Calculated properties

Within r2SCAN+D3(BJ), C7H5F2NO in P21, monoclinic (remark: doubtful: two programs disagree under rVV10) is found to have a lattice parameter c of 8.413 Å. Experiment gives C7H5F2NO (P21) a = 4.468, b = 8.486, c = 8.881 Å (single crystal, 123 K, single-crystal X-ray diffraction, on the paper's own axes).

Au5Al in Pmmn was studied in HSE06 hybrid DFT, where its calculated energy band gap equals 0.0 eV.

Within GGA-PBEsol, NaSnF2Br in P21/m, monoclinic (lattice fixed to that of NaSnF2Cl) is found to have a direction-averaged hole mass m_h (harmonic mean) of 1.141 m0.

Within HSE12s, Ba2TiGeO6 in P4/mmm, tetragonal (lattice fixed to that of Ba2ZrGeO6) is found to have a calculated minimum direct band gap of 3.656 eV and a median photon energy of the optical transitions of 9.046 eV.

Sn2HfSe5S in Cm, monoclinic was studied in DFT-LDA (remark: doubtful: it includes the strain energy of another functional's geometry), where its E_f equals -0.7 eV atom⁻¹.

TiPt5P in P4/mmm, tetragonal (biaxially strained by +2% in the (001) plane) was studied in PET-OMat-S (machine-learned potential), where its energy difference ΔE with respect to the unstrained lattice equals 10.95 meV/atom and its half-trace of the in-plane stress tensor (compression negative) equals 5.530 GPa.

Within HSE06 hybrid DFT, CoPtNiSi3 in Pmm2, orthorhombic is found to have a N(E) within ~0.2 eV of E_F of 0.385 states/eV per atom.

ZrNH in F-43m was studied in SevenNet-l3i5 (machine-learned potential), where its volume equals 11 A^3/atom.

Within v2-sregTM, MnAu2Ag6 in P-1, triclinic is found to have a magnetic moment of 0.5 Bohr magnetons per atom.

Within r2SCAN meta-GGA, epsilon-Bi2O3 in Pccn, orthorhombic is found to have a calculated minimum direct band gap of 2.679 eV. In experiments on Bi2O3 (β, tetragonal, P-421c), the band gap is 2.58 eV.

Y6Al2O in Fm-3m, cubic was studied in r2SCAN meta-GGA, where its frequency of the lowest Γ-point optical mode (negative values denote imaginary frequencies) equals 48.76 1/cm.

MgCdZn2O4 in R3m, rhombohedral (+3% biaxial strain parallel to (11-20), zero out-of-plane strain) was studied in DFT-LDA, where its direction-averaged hole mass m_h (harmonic mean) equals 0.467 m0, its energy difference ΔE with respect to the unstrained lattice equals 20.89 meV/atom and its half-trace of the in-plane stress tensor (compression negative) equals 8.503 GPa.